Crystal, Space group, Case, experimental value, Method, Remark, Result
monoclinic ordered Ga0.5Al0.5P, #10, -, -, SCAN+rVV10, doubtful: it includes the strain energy of another functional's geometry, enthalpy of formation -0.36 eV atom⁻¹
SrCAs2, R-3m, -, -, PET-OMAD-S (machine-learned potential), without LO-TO splitting, top zone-centre optical mode 1093 cm-1
tetragonal In2Ba3O6, #139, +4.5% shear strain between [110] and [001], -, HSE06, without LO-TO splitting, top zone-centre optical mode 577 cm-1
tetragonal PbSi7C8, #115, -, -, PBEsol, -, enthalpy of formation 0.02 eV atom⁻¹
tetragonal PbCs2Cl2Br2, #139, -, -, PBEsol, -, hole effective mass m_h* harmonically averaged over directions 0.355 m0; Hill-averaged shear modulus G_H 6.81 GPa; Young's modulus (Voigt–Reuss–Hill average) 18.04 GPa; elastic stiffness coefficient c11 42.63 GPa; elastic stiffness coefficient c12 5.37 GPa
orthorhombic SnSr3Se4, #65, -, -, LDA, doubtful: it includes the strain energy of another functional's geometry, enthalpy of formation -1.66 eV atom⁻¹
tetragonal NbYSe4, #88, -, -, WC, -, average electron effective mass 0.98 m0
rhombohedral ordered CdS0.25Se0.5Te0.25, #160, -, -, LDA, -, average volume per atom 27.3 Å³/atom
orthorhombic ordered Al0.5Ga0.5P0.25As0.25Sb0.5, #38, -, -, r²SCAN+D4, -, enthalpy of formation -0.34 eV atom⁻¹
rhombohedral AlCdF6, #166, on the lattice of CdTlF6, -, HSE12s, -, DOS near E_F (about ±0.2 eV) 1.321 states/eV per atom
monoclinic TaScSrBaO6, #8, -, -, PBEsol, -, ε_∞ (isotropic average) 4.871; polarization-averaged long-wavelength refractive index 2.207
trigonal MgPb2S3, #164, -, -, LDA, -, average volume per atom 22.2 Å³/atom
YNiGa, P63/mmc, -, -, LDA, doubtful, DOS near E_F (about ±0.2 eV) 0.745 states/eV per atom
HfO2, Pca21, -1.5% uniaxial strain along [001], unstrained HfO2 (phase not stated): thermal conductivity = 1.67 W/(m K) (311 K), r2SCAN, -, frequency of the lowest Γ-point optical mode (negative values denote imaginary frequencies) 127.6 cm-1; direction-averaged lattice contribution to the thermal conductivity at 300 K 12.31 W/(m K); average lattice thermal conductivity of the isotopically pure crystal at 300 K 12.35 W/(m K)
monoclinic YFCl2, #15, -, -, LDA, doubtful: it includes the strain energy of another functional's geometry, enthalpy of formation -3.17 eV atom⁻¹
tetragonal InLaY2O, #123, -, -, SevenNet-l3i5 (machine-learned potential), -, average volume per atom 23.5 Å³/atom
monoclinic Al3Ti6CN2, #12, -, -, PET-OMAD-S (machine-learned potential), without LO-TO splitting, top zone-centre optical mode 698 cm-1
Hf2TiCN, R3m, -, -, HISS, -, calculated bandgap energy 0.00 eV
tetragonal Ir3Sc2Ca, #123, -, -, PBEsol, -, bulk modulus B 139 GPa
orthorhombic Ag2SrGeSi, #42, -, -, HSE12s, -, calculated bandgap energy 0.00 eV
W2SiP, P4mm, -, -, PET-OMAD-S (machine-learned potential), -, enthalpy of formation -0.34 eV atom⁻¹
IrAl5, I4/mcm, -, -, PBEsol, -, enthalpy of formation -0.44 eV atom⁻¹
orthorhombic CoB (cobalt monoboride), #62, -0.8% biaxial strain in the (001) plane, -, WC, -, DOS near E_F (about ±0.2 eV) 0.195 states/eV per atom
tetragonal BiMgSrH, #129, -, -, HSE06, -, calculated minimum direct band gap 1.453 eV; hole effective mass m_h* harmonically averaged over directions 0.256 m0; Hill-averaged shear modulus G_H 24.30 GPa; Young's modulus (Voigt–Reuss–Hill average) 59.11 GPa; elastic stiffness coefficient c11 82.95 GPa; elastic stiffness coefficient c12 14.20 GPa
tetragonal Cu2MgGeSe4, #121, -, -, HSE06, -, average volume per atom 22.8 Å³/atom
tetragonal ZnPbMg2Se4, #121, -, -, LDA, -, elastic stiffness coefficient c13 46.71 GPa; elastic stiffness coefficient c33 41.56 GPa; elastic stiffness coefficient c44 12.01 GPa; Hill-averaged Poisson ratio 0.448; polycrystalline longitudinal elastic wave velocity v_l 3.277 km s⁻¹; v_t (polycrystal) 1.009 km s⁻¹
tetragonal SrAl2S4 (strontium thioaluminate), #97, "+1.6% biaxial strain in the (110) plane, other dimensions held", -, PET-OMat-S (machine-learned potential), -, E_strained − E_unstrained 3.694 meV/atom; direction-averaged in-plane stress σ_ip (positive for tension) 1.465 GPa
orthorhombic Mg2Sc3TiC2Sn2, #69, -, -, HSE06, -, calculated bandgap energy 0.00 eV
ScZnAsO, R-3m, -, -, BLYP, -, average volume per atom 16.6 Å³/atom
rhombohedral Ga2O3 (gallia), #160, -, "Ga2O3 (C2/m): volume = 10.44 Å³/atom (273 K, diffraction)", LDA, -, average volume per atom 10.1 Å³/atom
monoclinic HgBa2S2Br2, #12, -, -, SevenNet-0 (machine-learned potential), -, average volume per atom 41.8 Å³/atom
orthorhombic SnSc2P, #63, -, -, HISS, -, DOS near E_F (about ±0.2 eV) 0.266 states/eV per atom